Simulation summary

According to DFT-LDA, TiW (space group Pmm2) has a formation energy of 0.03 eV per atom.

According to r2SCAN meta-GGA, ordered Mg0.25Cd0.25Zn0.5Te (space group R3m) has a formation energy of -0.67 eV per atom.

According to HSE06 hybrid DFT, AuNi (space group P4/nmm) (remark: doubtful: the cell isn't fully relaxed) has a formation energy of 0.04 eV per atom.

According to r2SCAN meta-GGA, Ta2Ru (space group P-3m1) has a formation energy of -0.33 eV per atom.

According to HSE06+D3(BJ), Sc5N4 (space group R-3m) has a formation energy of -2.04 eV per atom.

According to r2SCAN meta-GGA, Mo3ZrS5Te3 (space group P3m1) (remark: doubtful: it includes the strain energy of another functional's geometry) has a formation energy of -0.78 eV per atom.

In experiments on K2S (Fm-3m), the formation enthalpy is -380.6 kJ/mol (powder, 298.15 K, National Bureau of Standards selected value from evaluated thermochemical measurements). At the MACE-MPA-0+D3(BJ) (machine-learned potential) level, K2S (space group P42/mnm) shows a formation energy of -1.04 eV per atom.

At the DFT (PBEsol) level, Ag4CaP2 (space group Cmmm) shows a formation energy of -0.35 eV per atom.

At the r2SCAN meta-GGA level, Li3H2F (space group P-3m1) shows a formation energy of -1.36 eV per atom.

According to WC, ordered BaHf0.5Zr0.5Au2Ga2 (space group Imm2) (remark: doubtful: it includes the strain energy of another functional's geometry) has a formation energy of -0.65 eV per atom.

Experiment gives ZrB2 (P6/mmm) a formation enthalpy of -1.128 eV/atom (AlB2 type (C32)). At the DFT (PBEsol) level, AlB2-type ZrB2 (space group P6/mmm) shows a formation energy of -1.08 eV per atom.

At the PET-OMat-S (machine-learned potential) level, ZrRhPdAu (space group Pmmm) shows a formation energy of -0.73 eV per atom.

According to vdW-DF3-opt1, Cu2Si (space group Fm-3m) has a formation energy of 0.07 eV per atom.

At the r2SCAN meta-GGA level, HfZrPd2 (space group Pmmm) shows a formation energy of -0.62 eV per atom.

According to HSE06 hybrid DFT, HfSc2Mg (space group P4/mmm) has a formation energy of -0.04 eV per atom.

At the DFT (PBEsol) level, InGaB2Sb4 (space group Amm2) shows a formation energy of 0.35 eV per atom.